Computed values

HSE06 predicts that cubic lutetium manganese copper oxide LuMn₄Cu₃O₁₂ (Im-3) (in the unit cell of LuV₄Cu₃O₁₂) (remark: doubtful) has a calculated band gap of 0.00 eV. HSE06 gives hexagonal yttrium nickel germanide Y₆NiGe₂ (P-62m) a calculated band gap of 0.00 eV. HSE06@PBE predicts that RbYCl2Br2 (R3m) has a calculated band gap of 5.58 eV. SCAN+rVV10 gives orthorhombic Sr-Au-Cd compound Sr₄AuCd₃ (Pmm2) a calculated band gap of 0.00 eV. HSE06 gives tetragonal gold sulfide Au₄S₃ (I4₁/amd) (in the unit cell of Cu₄S₃) a calculated band gap of 0.00 eV. MVS predicts that tetragonal Co-Pt-Zn compound CoPt₂Zn (P4mm) (in the unit cell of CoNi₂Zn) has a calculated band gap of 0.00 eV. M05-2X gives monoclinic ordered Ga₀.₈₇₅Al₀.₁₂₅As₀.₂₅Sb₀.₇₅ (Pm) (+0.8% biaxial strain parallel to (001)) a calculated band gap of 2.53 eV. HSE06 predicts that monoclinic W-Ta-Nb-Al compound W₃Ta₂NbAl₂ (Pm) has a calculated band gap of 0.00 eV. MS-PBEl predicts that monoclinic ytterbium silver mercury germanide Yb₃Ag₂HgGe₃ (Cm) (remark: 4f levels left out) has a calculated band gap of 0.00 eV. rev-vdW-DF2 predicts that monoclinic ordered BiSbS₀.₅Te₂.₅ (P2/m) (+0.5% biaxial strain parallel to (001)) (remark: doubtful: the gap is so narrow that the bands may be crossed or inverted) has a calculated band gap of 0.05 eV. HSE06 gives cubic chromium zinc selenide CrZn₃Se₄ (P-43m) (collinear AFM, moments changing sign from one (110) plane to the next) a calculated band gap of 0.00 eV. PBEsol+SOC predicts that MnCo2 (Fd-3m) (on the lattice of TiCo2) has a calculated band gap of 0.00 eV. vdW-DF2 predicts that rhombohedral V-W compound V₆W (R-3) (in the unit cell of Ta₆W) has a calculated band gap of 0.00 eV. Measurements on unstrained AgCuS (room-temperature orthorhombic (beta), Cmc21) find a band gap of 0.9 eV (optical diffuse reflectance). PBEsol+D3 gives AgCuS (Cmcm) (-3% biaxial strain in the (001) plane, other dimensions held) (remark: doubtful: it relaxed to a cell whose proportions differ from the given one's by over 8%) a calculated band gap of 0.53 eV. r2SCAN predicts that hexagonal Bi₃Se₃O (P6₃/m) has a calculated band gap of 0.00 eV. HSE06 predicts that tetragonal Ta-Mn-Ag compound Ta₃Mn₂Ag (P4/mmm) (in the unit cell of Hf₃Mn₂Ag) has a calculated band gap of 0.00 eV. HSE06 predicts that Ba6MoWO12 (R-3) (+1% biaxial strain in the (10-10) plane) has a calculated band gap of 3.98 eV. MVS gives CsIrS2 (R3m) a calculated band gap of 2.10 eV. HSE06+D3 predicts that CO₂-III has a calculated band gap of 8.34 eV. HSE06+D3(BJ) predicts that monoclinic C₄H₅N₂O₃P (P2₁/c) has a calculated band gap of 4.22 eV. HSE06 predicts that monoclinic Sc₄SiO₈ (C2/m) has a calculated band gap of 5.29 eV. optB86b-vdW predicts that trigonal TaWS₃Se (P3m1) has a calculated band gap of 0.00 eV. HSE06 gives orthorhombic barium copper selenide BaCu₄Se₃ (Cmcm) a calculated band gap of 0.74 eV. DD-r2SCANH gives rhombohedral SbAlO₃ (R3m) a calculated band gap of 4.91 eV. HSE06 predicts that tetragonal PbGe₄SiN₈ (I-4) has a calculated band gap of 2.70 eV. PBEsol predicts that GaNbF8 (Cmmm) has a calculated band gap of 3.48 eV. Experiment gives SnSeS (alloy, P-3m1) a band gap of 1.59 eV (nanostructure, diffuse reflectance). r2SCAN predicts that SnSeS (P4/mbm) (on the lattice of PbSeS) has a calculated band gap of 0.00 eV. sX-LDA predicts that ZnIn2GeO6 (R3) has a calculated band gap of 3.60 eV. HSE06 predicts that Al7PAs2Sb4 (R3m) (on the lattice of Ga7PAs2Sb4) has a calculated band gap of 1.06 eV. HSE06 predicts that monoclinic ordered Mg₀.₂₅Zn₀.₅Hg₀.₂₅S₀.₂₅Te₀.₇₅ (Pm) has a calculated band gap of 1.14 eV. r2SCAN predicts that orthorhombic Mn-Fe-Pd compound MnFe₅Pd₂ (Pmmm) (+2% biaxial strain parallel to (001)) has a calculated band gap of 0.00 eV. r2SCAN predicts that rhombohedral ordered NaCdP₀.₅Sb₀.₅ (R3m) has a calculated band gap of 0.00 eV.